Calculated properties

| Crystal | Symmetry | Case | measured | Theory | Remark | Result |
|---|---|---|---|---|---|---|
| ZnCoOSe | P3m1 | - | - | GGA-PBEsol | - | electron spin polarization in an energy window around EF -77.67 %; largest local spin magnetic moment μ_spin 2.338 μ_B |
| NaLiTa2O6 | R3 | - | - | LDA | - | V/N 11.0 A^3/atom |
| GaSbAl2N2As2 | P3m1 | 1 + 1 superlattice | - | GGA-PBEsol | - | DOS near EF (about ±0.4 eV) 0.137 states/eV per atom |
| CoMnFe2B4 | Pm | 2 + 2 superlattice | - | TPSS | doubtful: it includes the strain energy of another functional's geometry | formation energy -0.43 eV per atom |
| Si3H | - | 2D sheet, two layers, turned 180°, H over H | - | PBE0@PBE | - | E_vac − E_CBM 3.12 eV |
| GaInTe2 | - | 2D sheet, two layers, parallel, Te over a hollow | - | vdW-DF-cx | doubtful | ionization energy 4.78 eV |
| Zn2Mg2SSe2Te | Fmm2 | 1 + 1 superlattice | - | MACE-MPA-0 (machine-learned potential) | - | compression modulus 48 GPa |
| cubic perovskite RbMgF3 | - | - | - | WC | doubtful | directionally averaged hole effective mass (harmonic mean) 2.607 mₑ |
| Fe2NiPt | Pmmm | - | - | GGA-PBEsol | - | mass density 12.47 g/cm³; average nearest-neighbor distance 2.481 Å; unit-cell parameter a 2.613 Å; b-axis lattice constant 3.614 Å; cell length c 5.151 Å; mean interatomic distance between nickel and its 12 nearest neighbouring atoms 2.554 Å |
| CrWN2 | Pmma | - | - | GGA-PBE | doubtful | theoretical Eg 0.00 eV |
| Si3Ge3Sn2 | Pm | 1 + 1 superlattice | - | GFN1-xTB (tight binding) | - | V/N 25.1 A^3/atom |
| AgCsO | Cmcm | - | - | r²SCAN+D3(BJ) | - | CBM effective mass 0.95 mₑ |
| Li4TeSeO6 | P1 | 2 + 2 superlattice | - | LDA | - | formation energy -1.84 eV per atom |
| Ni2Pt2Co2FeMn | Pmmm | 1 + 1 superlattice | - | GGA-PBE | - | mean interatomic distance between iron and its 12 nearest neighbouring atoms 2.596 Å |
| Ti2ZrHfN2 | P21 | 2 + 2 superlattice | - | GGA-PBEsol | doubtful: it includes the strain energy of another functional's geometry | formation energy -1.39 eV per atom |
| Li4TiS4 | I-42m | - | - | r²SCANh | - | theoretical Eg 3.44 eV |
| CuZnMg2O4 | P-6m2 | 1 + 1 superlattice | - | SevenNet-0 (machine-learned potential) | - | formation energy -1.81 eV per atom |
| WMoS2Te2 | P3m1 | 2 + 2 superlattice | - | PBE+D3(BJ) | - | mass density 8.152 g/cm³; average nearest-neighbor distance 2.519 Å; unit-cell parameter a 3.318 Å; cell length c 25.60 Å; mean interatomic distance between tungsten and its 6 nearest neighbouring atoms 2.572 Å; mean interatomic distance between molybdenum and its 6 nearest neighbouring atoms 2.565 Å |
| MoTe2 | - | 2D sheet, two layers, parallel, Te over a hollow | - | rev-vdW-DF2 | - | unit-cell parameter a 3.534 Å; average nearest-neighbor distance 2.730 Å; thickness excluding van der Waals radii 10.69 Å; centre-to-centre interlayer spacing 7.063 Å |
| MoSSe | - | 2D sheet, two layers, parallel, S over Mo | - | rev-vdW-DF2 | doubtful | ionization energy 4.76 eV |
| D0a Ni3Mo | - | - | volume = 11.90 Å³/atom (diffraction) | GGA-PBE | - | V/N 11.9 A^3/atom |
| MoSeTe | - | 2D sheet, two layers, parallel, Se over Te | - | HSE06 | doubtful | E_vac − E_CBM 3.30 eV |
| Tc | Fm-3m | - | Tc (P63/mmc): volume = 14.30 Å³/atom (diffraction) | r²SCAN | - | V/N 14.2 A^3/atom |
| Al2VTaSc2As2 | Pm | 1 + 1 superlattice | - | optB86b-vdW | doubtful: it includes the strain energy of another functional's geometry | formation energy -0.43 eV per atom |
| SnTiSe4 | P3m1 | - | - | PBE+D3(BJ) | - | formation energy -0.69 eV per atom |
| MnCuKS2 | I-4m2 | - | - | GGA-PBEsol | - | formation energy -0.70 eV per atom |
| NbSe2 | - | 2D sheet, two layers, turned 180°, Se over a hollow | - | PBE+D3(BJ) | - | unit-cell parameter a 3.421 Å; average nearest-neighbor distance 2.592 Å; thickness excluding van der Waals radii 9.505 Å; centre-to-centre interlayer spacing 6.129 Å |
| PtBaAs | P63/mmc | - | - | PET-OMAD-S (machine-learned potential) | - | V/N 25.5 A^3/atom |
| InGaSe2 | - | sheet, two layers, turned 180°, Se over a hollow | - | PBE+D3 | - | theoretical Eg 0.97 eV |
| Ge4SSeTe2 | Pm | - | - | GW (G₀W₀@PBEsol) | - | theoretical Eg 0.54 eV |
| TiZrGe2 | Amm2 | - | - | LDA | - | DOS near EF (about ±0.4 eV) 0.507 states/eV per atom |
| In2SeS | - | 2D sheet, two layers, parallel, Se over S | - | HSE06@PBE | - | theoretical Eg 2.02 eV |